GGA-PBEsol gives SnSiGe$_{2}$ [P3m1] a volume of 24.9 Å³ per atom.
r²SCAN predicts that scheelite hafnium germanate has a volume of 10.3 Å³ per atom. In experiments on HfGeO4 (I41/a), the volume is 10.34 Å³/atom (diffraction).
RPBE predicts that Ba2ZrTiO6 [P4/mmm] has a volume of 14.4 Å³ per atom.
GGA-PBE gives ZrSSe [I2$_{1}$2$_{1}$2$_{1}$] a volume of 35.0 Å³ per atom.
GGA-PBEsol gives Mn₂YGeC [Cmcm, orthorhombic] (magnetic ordering: ferromagnetic) a volume of 13.7 Å³ per atom.
PET-OMat-S+D3(BJ) (machine-learned potential) predicts that In$_{4}$Te$_{2}$SeS [P3m1] (-3% (0001) biaxial strain) has a volume of 30.3 Å³ per atom.
PET-OMat-S (machine-learned potential) gives CdHgAsCl [P3m1] (under an applied pressure of 1 GPa) a volume of 30.6 Å³ per atom.
GGA-PBEsol predicts that SnWO$_{5}$ [I4mm] has a volume of 18.6 Å³ per atom.